Calculated properties

Calculations on LaCuOSe (P4/nmm) with DFT (LDA) yield a mean atomic volume of 17 Å^3/atom. Experiment gives it a volume of 18.19 Å³/atom (diffraction). With DFT-HSE06, we obtain for K2PdC2 (P-3m1) a theoretical minimum vertical band gap of 2.285 eV. In experiments on it, the smallest direct gap is 2.55 eV (powder, diffuse reflectance). With MACE-MPA-0 (machine-learned potential), we obtain for YScGa2O6 (R3) a lowest Γ-point phonon frequency excluding acoustic modes (imaginary reported as negative) of 137.1 cm^-1. With rigid-ion Morse (force field), we obtain for MgTiGeO<sub>5</sub> (Amm2) (biaxially strained by +1.2% in the (010) plane) a ΔE vs. the undeformed cell of 2.122 meV/atom and an average of the two in-plane principal stresses (tension taken as positive) of 2.494 GPa. Calculations on Ge3Si3N8 (C2) (+2% biaxial strain in the (010) plane) with PET-OMat-S (machine-learned potential) yield a ΔE vs. the undeformed cell of 8.656 meV/atom and an average of the two in-plane principal stresses (tension taken as positive) of 6.397 GPa. Calculations on FePS<sub>3</sub> (C2/m) (biaxially strained by +1.2% in the (001) plane) with rev-vdW-DF2 (remark: not the ground state) yield a distance from S to its farthest first-shell neighbor of 2.074 Å and an out-of-plane strain ε<sub>⊥</sub> for the (001) orientation of -0.560 %. Calculations on Ta4Mo2RuCo (R-3m) (+2% biaxial strain in the (0001) plane) with DFT-PBEsol yield a mean atomic volume of 16 Å^3/atom. With rigid-ion Morse (force field), we obtain for scandium oxide (Sc<sub>2</sub>O<sub>3</sub>) (R-3) a mean atomic volume of 12 Å^3/atom. Experimentally, Sc2O3 (Ia-3) has a volume of 11.92 Å³/atom (diffraction). Calculations on the Fe-Co-Pt-Ni compound Fe<sub>4</sub>Co<sub>2</sub>PtNi (Amm2) (ε_[100] = -3.6%, uniaxial) with DFT-PBEsol (remark: doubtful) yield a ΔE vs. the undeformed cell of 10.05 meV/atom. Calculations on ordered Sn<sub>0.5</sub>Si<sub>0.5</sub> (Pmma) (biaxially strained by -3% in the (010) plane) with GFN1-xTB (tight binding) yield a mean atomic volume of 27 Å^3/atom. Calculations on Na<sub>4</sub>CTe<sub>6</sub>O (P-62m) with SevenNet-0 (machine-learned potential) (remark: doubtful: it relaxed to a cell whose proportions differ from the given one's by over 8%) yield a ΔE<sub>f</sub> of -0.2 eV/atom. Calculations on Ge<sub>5</sub>C (P2/m) with DFT-PBEsol yield a mean atomic volume of 19 Å^3/atom. With DFT-r2SCAN, we obtain for YScAlN3 (P3m1) an incompressibility of 205 GPa. Calculations on CdI2-type MgI<sub>2</sub> (biaxially strained by +1.6% in the (0001) plane) with rVV10 yield a lowest Γ-point phonon frequency excluding acoustic modes (imaginary reported as negative) of 62.13 cm^-1. Calculations on ordered MnSe<sub>0.5</sub>Te<sub>0.5</sub> (R3m) with PBE+D2 (remark: not the ground state) yield an average Fermi velocity of 1.668 10⁵ m/s and a maximum local spin moment of 4.297 Bohr magnetons. Calculations on ordered SnS<sub>0.5</sub>Se<sub>0.5</sub> (R-3m) with PET-OMat-S (machine-learned potential) yield an elastic stiffness coefficient c<sub>44</sub> of 39.47 GPa, a ν<sub>H</sub> of 0.304, a polycrystalline longitudinal sound velocity of 3.841 km/s, a v<sub>t</sub> (polycrystal) of 2.037 km/s and a Debye temperature from elastic wave velocities of 227.7 K.